Simulation summary

MS-PBEl predicts that MnFePtPd (Imm2) (lattice parameters set to MnFePtNi values) has a net spin moment of 0.00 μ_B/atom.
DFT (LDA) predicts that Hf$_5$IrGa$_2$ (I4/mmm) has a calculated E$_{gap}$ of 0.00 eV.
rev-vdW-DF2 gives CdI2-type SiS2 (P-3m1) (at 8 GPa) an atomic volume of 15.9 A^3/atom. In experiments on SiS2 (I-42d) at ambient pressure, the volume is 21.34 Å³/atom (diffraction).
DFT-r2SCAN gives β-MoGe2 (I4/mmm) (+1.5% uniaxial strain along [100]) a density of states within about 0.2 eV of the Fermi energy of 0.156 states/eV per atom, a mean Fermi speed of 4.089 10⁵ m/s, an energy difference ΔE with respect to the unstrained lattice of 3.013 meV per atom and a uniaxial stress (+ tensile, − compressive) of 4.384 GPa.
DFT-r2SCAN predicts that TaPd$_6$Al (P4/mmm) has a density of states within about 0.2 eV of the Fermi energy of 0.138 states/eV per atom.
AK13 predicts that NaLiMgZrSe$_4$ (P2/m) (-1.5% [100] uniaxial strain, lateral dimensions fixed) has an orientationally averaged effective hole mass (harmonic average) of 0.613 m₀.
DFT-HSE06 predicts that Fe$_3$SiO (Cmcm) has a net spin moment of 1.91 μ_B/atom.
DFT (LDA) predicts that L10 TiRh (under uniaxial strain of -3% in the [001] direction) (remark: doubtful: the average over energy may be far from the value at the Fermi level itself, and can even change the other way) has a density of states within about 0.2 eV of the Fermi energy of 1.282 states/eV per atom.
DFT-PBEsol gives Zr4RuAlC2 (P-6m2) (at 4 GPa) an atomic volume of 15.6 A^3/atom.
DFT-HSE06 gives GeSe (P63/mmc) (+2.4% biaxial strain in the (10-10) plane, other dimensions held) a calculated E$_{gap}$ of 0.00 eV. When unstrained GeSe (orthorhombic, Pnma) is measured, the band gap is 1.14 eV (single crystal).
DFT-PBEsol gives Ta$_2$CoAg (Pmm2) a net spin moment of 0.07 μ_B/atom.
DFT-PBEsol gives Cs$_2$SiS$_3$ (C2/m) (under uniaxial strain of +1% in the [100] direction) a m$_e$* of 1.43 m₀.
DFT-r2SCAN gives scrutinyite-type SnO$_2$ ((100)-plane biaxial strain: -4.5%) a m$_e$* of 0.22 m₀. In the lab, unstrained SnO2 (P42/mnm) shows an electron mass of 0.3 m_e (density-of-states).
DFT-HSE06 gives MnCo$_2$Ga$_3$ (P4/mmm) (remark: doubtful) a Voigt–Reuss–Hill shear modulus of 62.95 GPa, a Hill-averaged Young's modulus of 159.2 GPa, an elastic constant C$_{11}$ of 183.0 GPa, an elastic constant C$_{12}$ of 73.57 GPa, an elastic constant C$_{13}$ of 87.38 GPa and an elastic constant C$_{33}$ of 151.0 GPa.
DFT-HSE06 gives CoPSe (P2$_1$/c) (at 3 gigapascals) a calculated E$_{gap}$ of 0.92 eV.
WC gives SnCd$_3$S$_4$ (Pm) a m$_e$* of 0.34 m₀.
DFT-PBEsol predicts that CaIr2In9 (P6/mmm) has a density of states within about 0.4 eV of the Fermi energy of 0.318 states/eV per atom.
DFT-r2SCAN gives Pb$_2$SnHf$_3$O$_9$ (Cmmm) a formation energy of -2.76 eV/atom.
DFT-PBEsol gives KCuH$_3$ (P6$_3$/mmc) an elastic constant C$_{33}$ of 167.5 GPa, an elastic constant C$_{44}$ of 10.77 GPa, a VRH Poisson's ratio of 0.239, a longitudinal wave speed c$_L$ in a polycrystal of 4.449 km s⁻¹, a transverse sound velocity v$_t$ of the polycrystalline aggregate of 2.606 km s⁻¹ and a Θ$_D$ (elastic) of 369.9 K.
revTPSS predicts that a sheet of Ge2Bi2S5 (on the lattice of Ge2Bi2Se5) has an electron affinity of 5.64 eV.
rev-vdW-DF2 predicts that Li3In (I4/mmm) (on the lattice of Pd3In) has a calculated E$_{gap}$ of 0.00 eV.
SevenNet-0 (machine-learned potential) predicts that SrSc$_2$ZrO$_6$ (P4/mmm) (remark: without LO-TO splitting) has an ω$_{max}$(Γ) of 795 cm-1.
HSE06+D3(BJ) predicts that C$_2$H$_{12}$B$_2$N$_2$ (P2$_1$/c) has a calculated E$_{gap}$ of 7.62 eV.
DFT-r2SCAN gives V$_6$MoFe (P4/mmm) ((001)-plane biaxial strain: +0.8%) an atomic volume of 13.2 A^3/atom.
DFT-r2SCAN gives Ga3PAs2 (P-3m1) (on the lattice of In3PAs2) a density of states within about 0.2 eV of the Fermi energy of 0.598 states/eV per atom.
SevenNet-0 (machine-learned potential) gives ordered SrTe$_{0.25}$Se$_{0.75}$ (P4/mmm) an elastic constant C$_{44}$ of 16.85 GPa, a VRH Poisson's ratio of 0.272, a longitudinal wave speed c$_L$ in a polycrystal of 3.762 km s⁻¹, a transverse sound velocity v$_t$ of the polycrystalline aggregate of 2.105 km s⁻¹ and a Θ$_D$ (elastic) of 217.2 K.
DFT-PBEsol predicts that Ti$_{10}$Zn$_8$InGa (I4/mmm) (remark: without LO-TO splitting) has an ω$_{max}$(Γ) of 297 cm-1.
DFT-r2SCAN gives Sr$_4$Cd$_3$Ga (Pmm2) a Θ$_D$ (elastic) of 161.8 K.
DFT-r2SCAN predicts that Pt$_7$Ge (Fm$\bar{3}$m) has an atomic volume of 15.3 A^3/atom.
DFT-r2SCAN gives Ta$_3$TiW$_2$Pt$_2$ (I4mm) a formation energy of -0.41 eV/atom.
mBEEF gives Y$_3$In$_3$Si (Imm2) (remark: doubtful: the average over energy may be far from the value at the Fermi level itself, and can even change the other way) a density of states within about 0.2 eV of the Fermi energy of 0.719 states/eV per atom.
DFT-HSE06 predicts that Mg$_2$Ge$_2$P$_3$As (Pm) (-3% [001] uniaxial strain, lateral dimensions fixed) has an energy difference ΔE with respect to the unstrained lattice of 6.796 meV per atom and a uniaxial stress (+ tensile, − compressive) of -3.275 GPa.